Computed values

Within r2SCAN meta-GGA, Au8Ba2Bi3Sb [Pm] is found to have a density of states within about 0.4 eV of the Fermi level of 0.276 states/eV per atom.
Within r2SCAN meta-GGA, C18H16Cl2N4Pd [P-1, #2] (under an applied pressure of 1.5 GPa) is found to have a theoretical band gap of 2.8 eV.
Ba2BiPO6 [Fm-3m, #225] was studied in DFT (PBEsol), where its lowest optical phonon at the zone centre (negative if imaginary) equals 107.8 cm⁻¹, its mean electronic relative permittivity equals 5.386, its long-wavelength refractive index (mean over directions) equals 2.321 and its birefringence (extraordinary less ordinary index) equals 0.000.
Within DFT (PBEsol), Cd3Mg2Se4Te [R3m, #160] (remark: without LO-TO splitting) is found to have a top optical phonon of 289 cm-1.
VW [Pm-3m] was studied in MACE-MPA-0 (machine-learned potential), where its elastic Debye temperature equals 324.1 K.
Within HSE06 hybrid DFT, Cd2Ge2Sb3P [C2, #5] is found to have a theoretical band gap of 0.4 eV.
HfCrNb2C4 [C2/m, #12] (AFM stacking of FM (010) layers) was studied in DFT (PBEsol), where its volume equals 11 Å³/atom.
Ir2CoRuSi2 [P3m1, #156] was studied in r2SCAN meta-GGA, where its theoretical band gap equals 0.0 eV.
Within MN12-SX, Be2Zn3Te5 [R3m, #160] is found to have a theoretical smallest direct gap of 2.719 eV. Measurements on Be2Zn3Te5 (alloy, F-43m) find a smallest direct gap of 2.97 eV (film, doped, 295 K, optical absorption edge).
Rh7Ni2 [P-31m, #162] was studied in MACE-MPA-0 (machine-learned potential), where its bulk modulus equals 261 GPa.
Fe5Pd [P-3m1, #164] was studied in r2SCAN meta-GGA, where its energy of formation equals 0.1 eV/atom.
Sr2Ca3Ir2 [C2/m, #12] was studied in HSE06 hybrid DFT (remark: without LO-TO splitting), where its top optical phonon equals 226 cm-1.
MgLa2O4 [Cmce] was studied in DFT (PBEsol), where its bulk modulus equals 130 GPa.
Ti3Ru3IrPt2Sn3 [Imm2, #44] (uniaxially strained by +1.5% along [100]) was studied in r2SCAN meta-GGA, where its volume equals 16 Å³/atom.
Au5NiBi [P4/mmm, #123] was studied in DFT-LDA, where its energy of formation equals 0.1 eV/atom.
Within r2SCAN meta-GGA, Mg3Al2P4 [C2/c, #15] is found to have a median energy of the optical transitions of 4.893 eV.
Within DFT (PBEsol), Mn2CoPd6 [Fmmm, #69] is found to have a density of 10.73 g/cm³, a mean distance to the nearest neighbour of 2.607 Å, a lattice constant a of 3.832 Å, a lattice constant b of 11.24 Å, a lattice constant c of 11.60 Å and a mean distance from the Co site to its 12 nearest neighbours of 2.643 Å.
C12H10Cl2HgN2O4 [P-1, #2] was studied in rVV10, where its mean electron mass equals 5.48 m_e.
Within vdW-DF-C09, PtSCl2 [P-1, #2] (biaxially strained by -1.2% in the (100) plane) (remark: doubtful: it relaxed to a cell whose proportions differ from the given one's by over 8%) is found to have a volume of 21 Å³/atom.
Fe5PtNi6 [Cmmm, #65] was studied in DFT (PBEsol), where its density equals 10.23 g/cm³, its mean distance to the nearest neighbour equals 2.472 Å, its lattice constant a equals 3.533 Å, its lattice constant b equals 10.64 Å, its lattice constant c equals 7.139 Å and its mean distance from the Pt site to its 12 nearest neighbours equals 2.546 Å.
1T-palladium ditelluride (biaxially strained by +1.5% in the (10-10) plane) was studied in r2SCAN meta-GGA, where its lattice constant c equals 5.339 Å, its density equals 7.818 g/cm³, its mean distance to the nearest neighbour equals 2.715 Å, its shortest distance from Pd to its first shell of neighbours equals 2.715 Å, its longest distance from Pd to its first shell of neighbours equals 2.727 Å and its strain normal to the (10-10) plane equals -0.998 %. As measured, unstrained PdTe2 (CdI2 type, P-3m1) has a density of 8.29 g/cm³ (polycrystal). As measured, unstrained PdTe2 (P-3m1) has a = 4.03, c = 5.12 Å.
cubic calcium metasilicate perovskite [Pm-3m, #221] (under uniaxial strain of -4.5% in the [001] direction, other dimensions fixed) was studied in r2SCAN meta-GGA, where its theoretical smallest direct gap equals 6.520 eV.
C9H5N [P-1, #2] (under an applied pressure of 1 GPa) was studied in rVV10 (remark: without LO-TO splitting), where its top optical phonon equals 3138 cm-1.
Within r2SCAN+D3(BJ), C14H8S6 [P21/c] (at 3 GPa) is found to have a mean electron mass of 1.69 m_e.
TiPtO4 [C2/m, #12] was studied in DFT-LDA, where its hole mass (harmonic mean over directions) equals 1.805 m_e.
Within HSE06 hybrid DFT, TiZn2Al5 [C2/m, #12] (biaxially strained by +2% in the (010) plane) is found to have a volume of 17 Å³/atom.
CdTiSi2O7 [C2, #5] (lattice fixed to that of CdZrSi2O7) was studied in r2SCAN meta-GGA, where its onset of strong absorption (10 per μm) equals 3.241 eV, its reflectance at 589 nm equals 12.64 %, its refractive index at 589 nm equals 2.104, its extinction coefficient at 589 nm equals 0.000, its refractive index at 193 nm equals 1.790 and its extinction coefficient at 193 nm equals 0.755.
Within r2SCAN meta-GGA, AgCu2Al4 [R-3m, #166] is found to have a lattice constant a of 2.786 Å, a lattice constant c of 46.11 Å, a density of 5.509 g/cm³, a mean distance to the nearest neighbour of 2.643 Å, a shortest distance from Ag to its first shell of neighbours of 2.741 Å and a longest distance from Ag to its first shell of neighbours of 2.786 Å.
C14H16Cl2N2O6 [P-1, #2] was studied in HSE06+D3 (remark: doubtful: it relaxed to a cell whose proportions differ from the given one's by over 8%), where its theoretical smallest direct gap equals 2.496 eV.
Within PBEsol+D3(BJ), TlInCl6 [C2, #5] (biaxially strained by -3.6% in the (001) plane) is found to have a mean electron mass of 0.90 m_e.
Within DFT (PBEsol), K5AuP2 [R-3m, #166] is found to have a bulk modulus of 22 GPa.
Within HSE06 hybrid DFT, ScCoBC [Pm, #6] (Pm ordering, 33% unlike pairs) (remark: doubtful: it includes the strain energy of another functional's geometry) is found to have an energy of formation of -0.2 eV/atom.